{"compound": "Na4HgP2", "space_group": "R-3m", "system": "(0001) surface", "method": "r²SCAN+rVV10", "surface energy γ [J m⁻²]": 0.3}
{"compound": "TiNb3V7Mo", "space_group": "R3m", "system": "spin-orbit: if heavy", "method": "isotropic Eliashberg theory in r²SCAN", "superconducting critical temperature Tc (isotropic Migdal–Eliashberg, r2SCAN, with any spin–orbit coupling correction) [K]": 7.5}
{"compound": "Hf(TeO3)2", "space_group": "P21/c", "method": "r²SCAN+rVV10", "D_calc [g/cc]": 5.45, "cohesion energy [eV atom⁻¹]": 5.18}
{"compound": "Si3As4O12", "space_group": "C2", "system": "(201) surface", "method": "r²SCAN+rVV10", "remark": "perhaps lowered by a distortion", "surface energy γ [J m⁻²]": 0.9}
{"compound": "TaWAs2", "space_group": "P-6m2", "system": "(20-23) surface", "method": "r²SCAN+rVV10", "surface energy γ [J m⁻²]": 2.0}
{"compound": "Ag6PbSnGe6Si2P12", "space_group": "Cm", "method": "DFT-HSE06", "theoretical Eg^dir [eV]": 0.86}
{"compound": "SrFe4O7", "space_group": "P-31c", "system": "(11-20) surface", "method": "DFT-r2SCAN", "surface energy γ [J m⁻²]": 1.1}
{"compound": "Pd4ZnAl3", "space_group": "R3", "method": "DFT-r2SCAN", "width of the photon-energy interval showing hyperbolic behaviour [eV]": 0.00, "chroma": 13, "CIE L*": 78, "redness (a*)": 2, "b* color value (+ yellow, − blue)": 13, "lowest plasma energy ħω_p over all polarisations [eV]": 5.57}
{"compound": "Pt5Te6", "space_group": "R-3m", "system": "spin-orbit: if heavy", "method": "the Boltzmann equation for a metal (on r²SCAN's electron-phonon coupling, with PBEsol's spin-orbit correction)", "phonon contribution to the electrical resistivity at room temperature at the r2SCAN level, with any spin-orbit coupling (SOC) correction included [micro-ohm cm]": 26.28, "phonon contribution to the resistivity at room temperature along the best-conducting axis [micro-ohm cm]": 19.24, "ratio of the resistivity along the least conductive direction to that along the most conductive": 5.10, "electron mean free path λ at room temperature (r2SCAN, with any SOC correction) [nm]": 8.1, "Drude relaxation time at room temperature (r2SCAN, with any spin-orbit correction) [fs]": 12.7, "electrical resistivity of a square nanowire 8 nm wide at room temperature (r2SCAN, with any SOC correction) [micro-ohm cm]": 34.0}
{"compound": "Re2AgB3", "space_group": "P-3m1", "system": "gap: HSE06, wavelength: 193, period: 100, width: 30, height: 150", "method": "Meep, on r²SCAN+rVV10", "WGP extinction ratio at 193 nm [dB]": 24.5, "wire grid polarizer transmission (193 nm) [%]": 30}
{"compound": "BiGe2O6", "space_group": "P-31m", "method": "r²SCAN+rVV10", "D_calc [g/cc]": 7.37, "signed distance to the hull of all other phases (positive above) [meV/atom]": 31, "cohesion energy [eV atom⁻¹]": 4.68, "N(EF) [per eV per atom]": 0.22}
{"compound": "delafossite LaCuO2", "space_group": "R-3m", "system": "temperature: 300, grain: 50", "method": "DFT-HSE06", "lattice thermal conductivity (LTC) along the highest-LTC direction, HSE06-BTE, 300 K [W/mK]": 25.32, "average isotopically pure lattice thermal conductivity at room temperature (BTE, HSE06) [W/mK]": 18.12, "fractional four-phonon scattering rate Γ4/Γ_tot of heat-carrying phonons at room temperature from the HSE06 Boltzmann transport equation (BTE) [%]": 11.9, "κ-weighted median phonon MFP (HSE06, BTE, 300 K) [nm]": 182.0, "300 K lattice thermal conductivity (LTC) along a from the Peierls–Boltzmann equation using HSE06 [W/mK]": 14.41, "HSE06-BTE κl ∥ b at room temperature [W/mK]": 14.41}
{"compound": "MnGe2O6", "space_group": "P42/mnm", "method": "DFT-r2SCAN", "compression modulus [GPa]": 253}
{"compound": "Y2NiRh", "space_group": "Fm-3m", "method": "DFT-PBEsol", "mean atomic volume [A^3/atom]": 19}
{"compound": "Ni3Be2Zn", "space_group": "P4/mmm", "system": "spin-orbit: if heavy", "method": "DFT-r2SCAN", "electrical resistivity due to phonon scattering at room temperature in the direction of highest conductivity (r²SCAN plus any spin-orbit coupling correction) [micro-ohm cm]": 3.23, "resistivity anisotropy ρ_max/ρ_min (r2SCAN, with any spin-orbit correction)": 1.56, "phonon-limited electrical resistivity at 77 K from the Ziman formula [micro-ohm cm]": 0.43, "temperature coefficient of the phonon-limited resistivity at room temperature (r2SCAN, with any spin-orbit correction) [% per K]": 0.412, "Drude relaxation time at room temperature (r2SCAN, with any spin-orbit correction) [fs]": 29.1, "r²SCAN intraband plasma frequency with spin-orbit coupling correction, if any [eV]": 6.30}
{"compound": "CrVO3", "space_group": "R3c", "method": "r²SCAN+U", "remark": "the magnetic order is undecided", "net magnetization [μB per atom]": 0.0}
{"compound": "Mg5Hg3Se16", "space_group": "R-3", "method": "r²SCAN+rVV10", "net magnetization [μB per atom]": 0.0}
{"compound": "Ti2Nb3W5Si8N22", "space_group": "P-6m2", "method": "DFT-r2SCAN", "chroma": 1, "CIE L*": 61, "redness (a*)": 1, "b* color value (+ yellow, − blue)": 1, "lowest plasma energy ħω_p over all polarisations [eV]": 0.00, "reflectivity R(λ = 555 nm) [%]": 29}
{"compound": "VO", "space_group": "P63/mmc", "system": "gap: HSE06, wavelength: 589, thickness: 500", "method": "r²SCAN+U with independent particles and HSE06's gap, at long wavelengths", "static refractive index in the independent-particle approximation": 2.42, "Δn(ω→0) in the IPA": 0.157}
{"compound": "Li2LaScCd2Sb4", "space_group": "P-3m1", "method": "DFT-PBEsol", "mean atomic volume [A^3/atom]": 26}
{"compound": "Ca2AlSbO6", "space_group": "P21/c", "system": "temperature: 300", "method": "Boltzmann equation in r²SCAN", "κl,avg (300 K, phonon BTE, r2SCAN) [W/mK]": 7.78, "lattice thermal conductivity along the least conductive direction at room temperature (r2SCAN) [W/mK]": 7.40, "κL,max/κL,min at room temperature (r2SCAN, BTE)": 1.15, "r2SCAN Boltzmann-equation mean phonon linewidth relative to frequency at room temperature [%]": 1.65, "relative coherence contribution to the lattice thermal conductivity at room temperature (BTE, r2SCAN) [%]": 7.30}
{"compound": "SiO2", "space_group": "R-3c", "system": "compare: structure", "method": "RPBE", "volume V from the Hammer–Hansen–Nørskov functional (RPBE) [A^3/atom]": 12.31, "energy of formation E_f at the RPBE level [eV atom⁻¹]": -2.554, "expt.": "SiO2 (P3221): volume = 12.57 Å³/atom (diffraction); SiO2 (α-tridymite): formation enthalpy = -909.06 kJ/mol (298 K)"}
{"compound": "K2GeTe4", "space_group": "Pnma", "system": "(101) surface", "method": "DFT-r2SCAN", "ionization potential (IP) [eV]": 4.4}
{"compound": "IrSi3As3", "space_group": "Cmc21", "method": "DFT-r2SCAN", "formation energy [eV atom⁻¹]": -0.3}
{"compound": "Cs3(P2O2F10)(PF6)", "space_group": "P-1", "system": "temperature: 300", "method": "PET-MAD, anharmonic (SCPH), on a structure that the potential relaxed and DFT didn't", "MLIP-based SCPH lowest static phonon frequency of the superlattice at room temperature [cm-1]": 5, "lowest static phonon frequency among unit-cell-doubling modes at room temperature from SCPH using a machine-learning interatomic potential [cm-1]": 5, "lattice anharmonicity σ for thermal plus zero-point displacements at room temperature by SCPH with a machine-learning force field": 0.27, "vibrational free energy at room temperature from SCPH with a machine-learned potential [meV/atom]": 30.1, "MLIP-based SCPH anharmonicity σ at room temperature excluding zero-point fluctuations": 0.27}
{"compound": "Fe4Al3Ge", "space_group": "P4/mmm", "method": "DFT-r2SCAN", "formation energy [eV atom⁻¹]": -0.1}
{"compound": "RbCuSe", "space_group": "P63/mmc", "method": "r²SCAN+rVV10", "mean atomic volume [A^3/atom]": 26}
{"compound": "V2MoTc", "space_group": "Fm-3m", "method": "DFT-r2SCAN", "net magnetization [μB per atom]": 0.0}
{"compound": "Sc2Tc2C3", "space_group": "C2/m", "method": "DFT-r2SCAN", "D_calc [g/cc]": 6.05, "signed distance to the hull of all other phases (positive above) [meV/atom]": -42, "cohesion energy [eV atom⁻¹]": 6.73, "N(EF) [per eV per atom]": 0.39}
{"compound": "CsCuO", "space_group": "Ibca", "method": "r²SCAN+U", "shear modulus μ [GPa]": 8, "E [GPa]": 22}
{"compound": "MgAl2SiN4", "space_group": "I-42m", "method": "r²SCAN+rVV10", "D_calc [g/cc]": 3.23, "signed distance to the hull of all other phases (positive above) [meV/atom]": 42, "cohesion energy [eV atom⁻¹]": 5.68}
{"compound": "Li2Fe4B5", "space_group": "Fmmm", "method": "DFT-PBEsol", "D_calc [g/cc]": 4.92, "signed distance to the hull of all other phases (positive above) [meV/atom]": 234, "N(EF) [per eV per atom]": 0.44}